Simulation summary

Compound; Symmetry; System; Functional; Remark; Result; observed
CaMnBr5Cl; P1, no. 1; -; LDA; doubtful: it includes the strain energy of another functional's geometry; enthalpy of formation -1.39 eV atom⁻¹; -
magnesium metasilicate (MgSiO3); Ibam, no. 72; shear strain of +1.12% between the [001] and [010] directions; PET-OMat-S (machine-learned potential); without LO-TO splitting; maximum zone-center phonon frequency (no LO-TO splitting) 1085 cm^-1; unstrained MgSiO3 (R-3): highest zone-centre phonon 802 cm⁻¹ (powder, 293 K, Raman spectroscopy)
MoZn2Al; P4/mmm, no. 123; -; LDA; -; softest optical mode frequency at q = 0 (negative if unstable) 166.7 cm^-1; -
FePt2In; P4/mmm, no. 123; -; WC; not the ground state; net magnetic moment μ 0.85 μ_B/atom; -
CuAgHgSnSe4; I-4, no. 82; -; HSE06; -; theoretical VBM–CBM gap 0.35 eV; -
CsGeSbI6; P312, no. 149; -; PBEsol; without LO-TO splitting; maximum zone-center phonon frequency (no LO-TO splitting) 167 cm^-1; -
MgAl2HfO6; R3, no. 146; -; MACE-MPA-0 (machine-learned potential); -; K0 168 GPa; -
Mg5S2Te3; I-4m2, no. 119; -; PBEsol; -; static dielectric constant ε0 8.0; -
NbW2Mo9; Immm; -1.5% biaxial strain in the (010) plane; PBEsol; without LO-TO splitting; maximum zone-center phonon frequency (no LO-TO splitting) 271 cm^-1; -
Pb2ZnSnS4; Pmm2; -; PBEsol; -; softest optical mode frequency at q = 0 (negative if unstable) -131.5 cm^-1; -
AgCuCdSiSe4; I-4, no. 82; -; HSE06; -; mean atomic volume 24.2 Å^3/atom; -
ZrTiC2; P4/mmm; -; LDA; -; "density of states within about 0.2 eV of the Fermi energy 0.160 states/eV per atom; average electron speed at the Fermi level 5.008 10⁵ m/s"; -
TiNbMoZn; P4mm, no. 99; -3% strain applied along the [001] axis; N12; -; "density of states within about 0.2 eV of the Fermi energy 0.811 states/eV per atom; average electron speed at the Fermi level 2.925 10⁵ m/s; strain energy 7.603 meV atom⁻¹; σ_uniaxial (tensile > 0) -4.924 GPa"; -
LaLuCu2O2Se2; P4mm, no. 99; -; WC; -; theoretical minimum direct band gap 0.929 eV; -
cadmium monosulfide (CdS); P4_2/mnm, no. 136; -1.2% strain applied along the [110] axis; PBEsol; -; theoretical minimum direct band gap 1.190 eV; unstrained CdS (P63mc): band gap 2.4 eV (295 K)
VF3; Pm-3m; -; optB88-vdW; -; net magnetic moment μ 0.50 μ_B/atom; -
Rb2Sb2SSe3; P1; -; LDA; -; electron effective mass 0.37 mₑ; -
CdAt2; P-3m1, no. 164; -; HSE06+D3; -; "length of lattice vector a 4.372 angstrom; c-axis lattice parameter 7.174 angstrom; density 7.446 g/cc; mean nearest-neighbor separation 3.086 angstrom; average distance between Cd and its 6 nearest neighbours 3.086 angstrom"; -
Rb3PTe4; I-43m, no. 217; -; HSE06; -; theoretical minimum direct band gap 1.534 eV; -
Ca2La4Sn2AsN; I4/mmm, no. 139; -; PBEsol; -; density of states within about 0.2 eV of the Fermi energy 0.613 states/eV per atom; -
PbSn4Te5; R-3m; -; BLYP; -; enthalpy of formation -0.30 eV atom⁻¹; -
chalcopyrite CuBSe2; I-42d, no. 122; biaxially strained by -1.5% in the (100) plane; HSE06; -; mean atomic volume 16.7 Å^3/atom; -
Zn3Al5; Cmmm, no. 65; -; LDA; -; density of states within about 0.2 eV of the Fermi energy 0.329 states/eV per atom; -
VFe4AlSi2; R-3m, no. 166; biaxially strained by -0.75% in the (10-10) plane; r2SCAN+rVV10; -; theoretical minimum direct band gap 0.712 eV; -